Compound, Space group, System, Functional, Remark, Result, observed
magnesium orthogermanate, "Fd-3m, cubic", "Si_{Ge}, 1 in 8", HSE06, doubtful: it includes the strain energy of another functional's geometry, substitutional energy -3.10 eV, -
CrTi2Zr2N5, "I4mm, tetragonal", "(110) surface, 4.4 Å film", r²SCAN, not the ground state, total magnetic moment per atom 0.31 μB/atom, -
CoPd2K2S4, "Fmmm, orthorhombic", "(110) surface, 7.9 Å film", PBEsol, -, surface energy per unit area 0.81 J m-2, -
TaAs2, C2/m, "Al substituting for As (8-fold site), 1 in 32", HSE06, -, calculated occupied-unoccupied gap 0.000 eV, -
SnAgSb, "P3m1, trigonal", -, rVV10, -, volume per atom 26.8 Å³/atom, -
bcc vanadium, -, "Sc_{V}, 1 in 32", HSE06, -, "near-Fermi-level density of states (DOS, window half-width ≈ 0.4 eV) 1.059 states/eV per atom", -
thoreaulite (SnTa2O6), -, "Sc_{Ta}, 1 in 8", r²SCAN, -, length of lattice vector a 17.15 angstrom; unit-cell edge length b 4.857 angstrom; lattice parameter c 5.642 angstrom; average bond length at the dopant site (6 nearest neighbors) 2.147 angstrom; relative change in volume per atom 0.334 %, -
Zn6Cu2Mn, "C2/m, monoclinic", "(010) surface, 5.7 Å film", HSE06, not the ground state, E_vac − EF 4.16 eV, -
Cs3Ag2Cl3Br2, Fmmm, "I substituting for Cl (next to 6 Cs), 1 in 9", r²SCAN, -, length of lattice vector a 7.402 angstrom; unit-cell edge length b 7.433 angstrom; lattice parameter c 27.52 angstrom; average bond length at the dopant site (6 nearest neighbors) 3.843 angstrom; relative change in volume per atom 1.666 %, -
ZrF4, P21/c, -, r²SCAN, -, volume per atom 12.0 Å³/atom, "ZrF4 (P42/m): volume = 12.04 Å³/atom (293 K, diffraction)"
bismuth indate, "R3c, rhombohedral", "Ge_{Bi}, 1 in 8", AM05, doubtful: it includes the strain energy of another functional's geometry, substitutional energy 1.02 eV, -
scandium niobate, "C2/m, monoclinic", "(110) surface, 3.7 Å film", PBEsol, -, ionization potential 7.11 eV, -
MoW2NbS8, "Imm2, orthorhombic", "Mo_{W}^{×}, 24-atom cell, from the pure elements", TM, doubtful: it includes the strain energy of another functional's geometry, E_f -0.24 eV, -
TiZr3SeTe7, "P3m1, trigonal", -, r2SCAN+D3(BJ), -, length of lattice vector a 3.903 angstrom; lattice parameter c 26.43 angstrom, -
Ca2RhIn3, P63/mmc, -, r²SCAN, -, ΔEf -0.58 eV per atom, -
Zr3IrRhAuZn3, P3, "neutral Rh-on-Zr antisite, 27-atom cell", r²SCAN, -, mean radial displacement of the defect's first coordination shell (positive outward) -0.096 angstrom; maximum host-atom displacement 0.421 angstrom, -
AlGa2InP4, "P1, triclinic", -, HSE06, -, calculated largest spacing between adjacent energy levels near the Fermi level 2.026 eV; calculated occupied-unoccupied gap 2.026 eV, -
SnZrTe4, "Imma, orthorhombic", "V_{Sn}^{×}, 24-atom cell", LDA, -, "near-Fermi-level density of states (DOS, window half-width ≈ 0.4 eV) 0.631 states/eV per atom", -
CsRbC2, Pnma, "neutral Cs vacancy, 32-atom cell, from the pure elements", r²SCAN, -, E_f 3.02 eV, -
ZnPdLaGe2, "I-4m2, tetragonal", "(100) surface, 6.3 Å film", r²SCAN, doubtful: the cell's symmetry or starting geometry may have kept it from a lower structure, surface energy per unit area 1.31 J m-2, -
RhCr, "P4/mmm, tetragonal", "(110) surface, 9.2 Å film", r²SCAN, -, average distance from each atom to its closest neighbor 2.608 angstrom; slab thickness d between the centres of the outermost atoms 8.258 angstrom; minimum nearest-neighbour distance 2.605 angstrom, -
tantalum disulfide, "R-3m, rhombohedral", "Ru_{Ta}, 1 in 8", rVV10, -, substitutional energy 1.21 eV, -
AlY, "Cmcm, orthorhombic", "(001) surface, 11.0 Å film", PBEsol, -, "near-Fermi-level density of states (DOS, window half-width ≈ 0.2 eV) 0.858 states/eV per atom", -
GaPdY2, "P4/mmm, tetragonal", -, PBEsol, -, Debye temperature (elastic) 264.8 K, -
α-tellurium dioxide, -, "(100) surface, 9.7 Å film", HSE06, -, surface energy per unit area 0.38 J m-2, -
Ga4NiTi5, "P4/mmm, tetragonal", -, r2SCAN-L, doubtful: it includes the strain energy of another functional's geometry, ΔEf -0.44 eV per atom, -
Cu2GeS2Se, Imm2, -, PBEsol, -, "near-Fermi-level density of states (DOS, window half-width ≈ 0.4 eV) 0.109 states/eV per atom", -
Al5P2As3, "C2, monoclinic", "(100) surface, 8.8 Å film", HISS+SOC, -, ionization potential 5.46 eV, -
In2AgNb, "P4/mmm, tetragonal", "Nb_{i}^{×}, 32-atom cell, from the pure elements", MACE-MPA-0 (machine-learned potential), -, E_f 4.03 eV, -
AlIn2Sc3N6, "P2/m, monoclinic", "C_{N} (next to 4 In and 2 Sc), 8.33% C", PBEsol, doubtful, cell spin magnetic moment 0.461 μB; largest single-site spin moment (m_max) 0.194 μB, -
GaFe3Ta2, "P6_3/mmc, hexagonal", "(10-10) surface, 8.3 Å film", HSEsol, -, calculated band gap 0.00 eV, -
AuYLaSi3, "Fmmm, orthorhombic", "Si_{Au}^{×}, 24-atom cell", PBEsol, -, "near-Fermi-level density of states (DOS, window half-width ≈ 0.4 eV) 0.353 states/eV per atom", -